DFT results

When RbRaNbS$_4$ (space group P2$_1$/m, monoclinic) is calculated with HSE06, the theoretical energy band gap is 3.23 eV.
We ran HSE06 on Ba$_2$RhO$_5$ (space group Pnma, orthorhombic) and found that its theoretical energy band gap is 1.61 eV.
When RbPdPSe$_4$ (space group I4/mcm, tetragonal) is calculated with HSE06, the theoretical energy band gap is 2.15 eV.
We ran HSE06 on K$_3$TiBr$_7$ (space group Cm, monoclinic) and found that its theoretical energy band gap is 2.01 eV.
When AgCd2AlTe4 (space group I-42m) is calculated with GW (G₀W₀@r²SCAN), the theoretical energy band gap is 2.01 eV.
When Ba$_2$Fe(BO$_3$)$_2$ (space group P$\bar{1}$, triclinic) is calculated with HSE06, the theoretical energy band gap is 4.06 eV.
We ran HSE06 on LiSm2MnS5 (space group Cmc21) (remark: 4f levels left out) and found that its theoretical energy band gap is 1.04 eV.
We ran HSE06 on DyTmAg$_2$Te$_4$ (space group Cmm2, orthorhombic) (remark: 4f levels left out) and found that its theoretical energy band gap is 1.40 eV.
We ran r²SCAN on La$_3$Al$_4$Si$_2$ (space group C2/m, monoclinic) and found that its theoretical energy band gap is 0.00 eV.
When β-GaO(OH) (space group Pmn21) is calculated with r²SCAN, the theoretical energy band gap is 4.09 eV. Experiment gives GaO(OH) (Pnma) a band gap of 4.9 eV (nanostructure, UV-vis absorption).
We ran r²SCAN on FeCo$_2$Ga$_3$ (space group P4/mmm, tetragonal) and found that its theoretical energy band gap is 0.00 eV.
When La$_2$CuIn (space group P4/mmm, tetragonal) is calculated with r²SCAN, the theoretical energy band gap is 0.00 eV.
When InB$_4$O$_7$ (space group Pmn2$_1$, orthorhombic) is calculated with HSE06, the theoretical energy band gap is 1.74 eV.
We ran r²SCAN on NaPd(SO$_4$)$_2$ (space group C2/m, monoclinic) and found that its theoretical energy band gap is 0.68 eV.
We ran HSE06 on C$_3$H$_7$N$_3$O$_5$ (space group C2/c, monoclinic) and found that its theoretical energy band gap is 6.71 eV.
When CoNiCuGe (space group F$\bar{4}$3m, cubic) is calculated with HSE06, the theoretical energy band gap is 0.00 eV.
When Ba$_6$Y$_2$Co$_4$O$_{15}$ (space group P2/c, monoclinic) is calculated with HSE06, the theoretical energy band gap is 3.21 eV.
We ran HSE06 on C30H28N6NiO4S2 (space group P-1) and found that its theoretical energy band gap is 2.86 eV.
We ran HSE06 on Ac$_2$ZnRhO$_6$ (space group P2$_1$/c, monoclinic) and found that its theoretical energy band gap is 1.58 eV.
When Mn$_3$FeN$_4$ (space group I$\bar{4}$2m, tetragonal) is calculated with HSE06, the theoretical energy band gap is 0.00 eV.
We ran HSE06 on CaO (space group P6$_3$/mmc, hexagonal) and found that its theoretical energy band gap is 4.58 eV. As measured, CaO (Fm-3m) has a band gap of 6.9 eV (direct, optical).
When TlBi$_2$O$_4$Cl (space group P4/mmm, tetragonal) is calculated with r²SCAN, the theoretical energy band gap is 1.77 eV.
We ran r²SCAN+U on Ba$_3$NbV$_2$O$_9$ (space group Cm, monoclinic) and found that its theoretical energy band gap is 1.08 eV.
We ran HSE06 on Sr$_3$Zr$_2$O$_7$ (space group I4/mmm, tetragonal) and found that its theoretical energy band gap is 4.75 eV.
When Li$_3$Y$_3$ZrSe$_8$ (space group R$\bar{3}$m, rhombohedral) is calculated with HSE06, the theoretical energy band gap is 1.98 eV.
When CoSi(BO$_3$)$_2$ (space group R$\bar{3}$, rhombohedral) is calculated with HSE06, the theoretical energy band gap is 4.94 eV.
When Na$_3$Y$_3$PdO$_8$ (space group R$\bar{3}$m, rhombohedral) is calculated with r²SCAN, the theoretical energy band gap is 1.87 eV.
When K$_4$Cu$_3$F$_{10}$ (space group I4/mmm, tetragonal) is calculated with r²SCAN+U, the theoretical energy band gap is 1.63 eV.
When AgCrSe$_2$ (space group R$\bar{3}$m, rhombohedral) is calculated with HSE06, the theoretical energy band gap is 0.77 eV. Experimentally, AgCrSe2 (ordered layered phase, R3m) has a band gap of 0.5 eV (single crystal, optical conductivity from reflectivity).
We ran r²SCAN+rVV10 on NaTlTeBr$_6$ (space group P$\bar{3}$1c, trigonal) and found that its theoretical energy band gap is 2.04 eV.
We ran HSE06 on Rb4Fe3F12 (space group C2/m) and found that its theoretical energy band gap is 2.35 eV.
When LiMnC (space group Fddd, orthorhombic) is calculated with HSE06, the theoretical energy band gap is 0.00 eV.